Computed values

MgTaPtAu in P4mm, tetragonal, periodic 3/3 multilayer / DFT (r2SCAN) / average volume per atom 17 Å³/atom
ZrNi<sub>2</sub>Si<sub>2</sub> in I4/mmm, tetragonal / DFT (r2SCAN) / unit-cell parameter a 3.753 Å / unit-cell parameter c 9.634 Å / crystallographic density D<sub>x</sub> 6.482 g cm⁻³ / mean NN distance 2.381 Å / average distance between Si and its 5 nearest neighbours 2.267 Å; vs experiment: a = 3.75, c = 9.68 Å (diffraction)
NbCo<sub>4</sub>Cu in F-43m, cubic / DFT-PBEsol / optical reflectance for 589 nm light 62.63 % / n at 589 nm 3.327 / n at 193 nm 0.947
BaSrIr<sub>2</sub> in Pmc2<sub>1</sub>, orthorhombic / DFT (r2SCAN) / average volume per atom 29 Å³/atom
Rb<sub>2</sub>Zn<sub>2</sub>AsP in P-6m2, hexagonal, periodic 1/1 multilayer / PET-MAD-S 1.6+D3(BJ) (machine-learned potential) / average volume per atom 26 Å³/atom
Pd2AuZn in P4/mmm / PET-MAD-S 1.6 (machine-learned potential) / bulk modulus B 141 GPa
Nb<sub>2</sub>MoRu<sub>4</sub>Ag in P4/mmm, tetragonal / DFT (r2SCAN) / unit-cell parameter a 4.373 Å / unit-cell parameter c 6.418 Å / crystallographic density D<sub>x</sub> 10.74 g cm⁻³ / mean NN distance 2.693 Å / average distance between Nb and its 8 nearest neighbours 2.712 Å
Ti2FeRh in Fm-3m / WC / electronic density of states near the Fermi level (within about 0.4 eV) 0.980 states/eV per atom / spin polarization near E<sub>F</sub> 18.83 % / maximum atom-resolved spin moment 0.731 Bohr magnetons / magnetocrystalline anisotropy energy (positive for an easy axis) 0.000 meV/atom / E<sub>MCA</sub>/V (easy axis positive) 0.000 MJ/m³ / orbital magnetic moment μ<sub>L</sub> of the most magnetic species 0.011 Bohr magnetons
TaCoNiAl in F-43m, cubic, periodic 1/1 multilayer / DFT (LDA) / bulk modulus B 232 GPa
Au2InSn in P-6m2, 3 + 3 superlattice / PET-OMAD-S (machine-learned potential) / E<sub>f</sub> -0.2 eV/atom
MoCoRhAl<sub>3</sub> in Pmma, orthorhombic, periodic 2/2 multilayer / SevenNet-l3i5 (machine-learned potential) / E<sub>f</sub> -0.6 eV/atom
La<sub>4</sub>MgAgPb<sub>2</sub> in P4/nmm, tetragonal, periodic 2/2 multilayer / DFT (r2SCAN) / average volume per atom 31 Å³/atom
LaFI<sub>2</sub>, two-dimensional (2D) nanosheet / HSE12 / theoretical min. direct gap 4.154 eV
L10 TiAl / hybrid DFT (HSE06) / electronic density of states near the Fermi level (within about 0.4 eV) 0.587 states/eV per atom / VRH shear modulus G 84.68 GPa / E<sub>Hill</sub> 206.4 GPa / C11 229.1 GPa / C12 60.27 GPa / C13 82.39 GPa; vs experiment: TiAl (γ, P4/mmm): shear modulus 70.1 GPa, Young's modulus 170 GPa (298 K, approximate)
L21 MnCo<sub>2</sub>Ge / DFT (LDA) / average volume per atom 11 Å³/atom
CsLaCdS<sub>3</sub> in Cmcm, orthorhombic / PET-OMat-S (machine-learned potential) / average volume per atom 32 Å³/atom
Y4PdAuPb2 in P-1, 2 + 2 superlattice / DFT (r2SCAN) / average volume per atom 26 Å³/atom
Sc<sub>3</sub>Hf in P2<sub>1</sub>/m, monoclinic / DFT-PBEsol / E<sub>f</sub> 0.0 eV/atom
YSe<sub>2</sub> in Immm, orthorhombic / DFT-PBEsol / E<sub>f</sub> -1.6 eV/atom
CsAg2I2Br in Cmcm / DFT (r2SCAN) / m<sub>e</sub>* 0.35 m0
Nb<sub>2</sub>Ir<sub>3</sub>Ru<sub>3</sub> in P-6m2, hexagonal, periodic 1/1 multilayer / DFT (r2SCAN) / crystallographic density D<sub>x</sub> 15.09 g cm⁻³ / mean NN distance 2.727 Å / unit-cell parameter a 5.525 Å / unit-cell parameter c 4.437 Å / average distance between Ru and its 12 nearest neighbours 2.745 Å / average distance between Ir and its 12 nearest neighbours 2.746 Å
La2PdPtGa2N2 in P21/m, 2 + 2 superlattice / DFT-PBEsol / average volume per atom 17 Å³/atom
Ta<sub>3</sub>Al in Cmcm, orthorhombic / DFT (r2SCAN) (remark: doubtful: two programs disagree under PBEsol) / extinction coefficient κ (λ = 589 nm) 3.335 / extinction coefficient κ (λ = 193 nm) 2.284
Ta<sub>2</sub>NiRh in Pmm2, orthorhombic, periodic 1/1 multilayer / hybrid DFT (HSE06) / E<sub>f</sub> -0.3 eV/atom